1. cubic BaMoO3: OFR2 mean atomic volume 13.0 Å3/atom
2. phenacite-type trigermanium tetranitride: MACE-MPA-0 (machine-learned potential) mean atomic volume 12.7 Å3/atom
3. Cs2Sb2STe3 [P1]: r²SCAN mean atomic volume 45.2 Å3/atom
4. lanthanum fluoroselenide [#187]: PET-OMAD-S (machine-learned potential) mean atomic volume 20.9 Å3/atom
5. Pt6Si4Zr [#187]: r2SCAN+SOC mean atomic volume 15.2 Å3/atom
6. CS14 [#166], external pressure of 1.5 GPa: r2SCAN+D4 mean atomic volume 23.2 Å3/atom [measured: CS14 (R-3m) at ambient pressure: volume = 25.30 Å³/atom (diffraction)]
7. CaCu2Pb2Sc [#164]: mBEEF mean atomic volume 22.2 Å3/atom
8. AsGa3InP3 [#160], (0001) plane strained biaxially by -1.5%: HSE mean atomic volume 21.8 Å3/atom
9. PdGaSn [F-43m]: TM mean atomic volume 19.7 Å3/atom
10. Ag8CuNi [Cmmm], +1.5% biaxial strain in the (001) plane: r²SCAN mean atomic volume 16.1 Å3/atom
11. Bi3O4Se2Y [#38], (001) plane strained biaxially by -1%: r2SCAN+rVV10 mean atomic volume 17.8 Å3/atom
12. IrGe [P213]: HSE mean atomic volume 14.3 Å3/atom [measured: IrGe (Pnma): volume = 15.37 Å³/atom (diffraction)]
13. K2Pt3Se4 [#69]: BEEF-vdW mean atomic volume 27.7 Å3/atom
14. CdGaIr2 [#123]: GGA-PBEsol mean atomic volume 15.0 Å3/atom
15. BaBiO6SnTa [#8]: r2SCAN+rVV10 mean atomic volume 15.9 Å3/atom
16. AsB5N2P2 [#119], external pressure of 7.5 GPa: r2SCAN+rVV10 mean atomic volume 9.3 Å3/atom